- Pb3 Se4 (Pbam, #55): DFT (LDA) lowest optical phonon at the zone centre (negative if imaginary) 25.98 cm⁻¹
- Hf2TiGeO8 (C222): SevenNet-l3i5+D3(BJ) (machine-learned potential) volume 12.6 Å³ per atom
- Cl3 Cs2 I3 Te1 (Fmm2, #42): DFT-PBEsol energy of formation -1.19 eV per atom
- Cd3 S1 Te2 (Imm2, #44), (001) biaxial strain, ε = -3%: PBEsol+D4+SOC lowest optical phonon at the zone centre (negative if imaginary) 28.18 cm⁻¹
- C1 Cl6 In4 O1 (R3m, #160): HSE06+D3(BJ) calculated band gap 2.93 eV
- Hf1 In1 Ti1 (P4/nmm, #129): DFT-HSE06 energy of formation 0.04 eV per atom
- Pb3 S1 Se3 Sn1 (Cm, #8): DFT-r2SCAN lowest optical phonon at the zone centre (negative if imaginary) 24.26 cm⁻¹
- Mo1 Ni3 Ru3 Ti1 (P4mm, #99): WC density of states within about 0.2 eV of the Fermi level 0.782 states/eV per atom
- Ag3 Bi2 O6 Tl1 (C2/m, #12): DFT-HSE06 volume 17.7 Å³ per atom
- Rh1 Sc1 Se1 (F-43m, #216): DFT-PBEsol shear modulus (Hill average) 40.53 GPa, Young's modulus (Hill average) 109.9 GPa, elastic constant C11 171.9 GPa, elastic constant C12 105.0 GPa, elastic constant C44 46.07 GPa, Poisson's ratio (Hill average) 0.356
- C3 N3 Ti5 V1 (P3m1, #156): DFT-r2SCAN density 5.302 g/cm³, mean distance to the nearest neighbour 2.118 Å, lattice constant a 3.005 Å, lattice constant c 14.75 Å, mean distance from the V site to its 6 nearest neighbours 2.096 Å
- Ag3Te2 (P-3m1): DFT-PBEsol density of states within about 0.2 eV of the Fermi level 0.389 states/eV per atom, shear modulus (Hill average) 13.07 GPa, Young's modulus (Hill average) 36.83 GPa, elastic constant C11 77.76 GPa, elastic constant C12 62.52 GPa, elastic constant C13 58.13 GPa
- B1 Ga5 In1 Sb7 (R3m, #160): DFT-HSE06 volume 28.2 Å³ per atom
- S2 Zr1 (P6₃mc, #186), (0001) biaxial strain, ε = -4.5%: BEEF-vdW (remark: without LO-TO splitting) top optical phonon 369 cm⁻¹ [experiment: unstrained S2 Zr1 (P-3m1): highest zone-centre phonon 335 cm⁻¹ (Raman at room temperature)]
- Ca1 O2 (Cmcm, #63), +3% (001) biaxial strain, out-of-plane dimension fixed: PET-OMat-S (machine-learned potential) energy relative to the unstrained cell 11.11 meV/atom, mean in-plane stress, positive in tension 3.684 GPa
- Co2Fe3 (C2/m), +2.4% biaxial strain in the (001) plane: DFT-r2SCAN calculated band gap 0.00 eV
- Hf1 N2 Ti2 (Immm, #71): DFT-PBEsol lowest optical phonon at the zone centre (negative if imaginary) 158.7 cm⁻¹
- Ti2Rh (I4/mmm): DFT-PBEsol density 7.423 g/cm³, mean distance to the nearest neighbour 2.656 Å, lattice constant a 3.030 Å, lattice constant c 9.683 Å, mean distance from the Rh site to its 8 nearest neighbours 2.656 Å [experiment: a = 3.078, c = 9.882 Å (MoSi2 type); Ti2Rh (phase not stated): density 6.76 g/cm³]
- Ba1 Ga1 In1 S4 (P4/nbm, #125): DFT-r2SCAN calculated smallest direct gap 3.183 eV
- Mo1 P5 Ta2 Zr2 (P-6m2, #187): DFT-r2SCAN energy of formation -1.03 eV per atom
- β-cristobalite SiO₂ (I-42d, #122), (100) biaxial strain, ε = +4.5%: Tersoff (force field) energy relative to the unstrained cell 28.65 meV/atom, mean in-plane stress, positive in tension 6.293 GPa
- Pd1 Ti5 (Cmmm, #65), uniaxial strain ε = +1% along [100]: MEAM (force field) (remark: without LO-TO splitting) top optical phonon 391 cm⁻¹
- Sr2V2O7 (C2/m): DFT-PBEsol (remark: doubtful) mean electron mass 2.09 electron masses
- Ag6 N2 O6 S1 Se1 (R3, #146): r2SCAN+D3(BJ) static permittivity 9.1
- La2 Na1 Te4 Tl1 (P2/m, #10): B3LYP calculated smallest direct gap 2.646 eV
- Ru2O3 (Immm): vdW-DF3-opt2 density of states within about 0.2 eV of the Fermi level 0.842 states/eV per atom
- ordered PtSe₀.₅S₀.₅ (Fmmm, #69): DFT-PBEsol energy of formation -0.33 eV per atom
- scheelite-type BaMoO₄ (I4₁/a, #88), uniaxial strain ε = +0.8% along [100]: DFT-HSE06 calculated band gap 5.58 eV [experiment: unstrained BaMoO4 (I41/a): band gap 4.43 eV (Urbach fit of absorption edge)]
- CsCl-type LaTl: PET-OMat-S (machine-learned potential) volume 31.8 Å³ per atom [experiment: volume 30.49 Å³/atom (diffraction)]
- Ge1 N2 Zn1 (R-3m, #166), (10-10) biaxial strain, ε = -1%: SevenNet-l3i5 (machine-learned potential) energy relative to the unstrained cell 2.228 meV/atom, mean in-plane stress, positive in tension -3.589 GPa
- CsLi2BiBr6 (R-3), +0.5% biaxial strain in the (10-10) plane: HSE03 calculated smallest direct gap 4.099 eV
- As1 I4 Sb3 Te4 (Cm, #8): r2SCAN+D3(BJ) mean distance from As to its 6 nearest neighbours 3.032 Å, mean distance from Sb to its 6 nearest neighbours 3.079 Å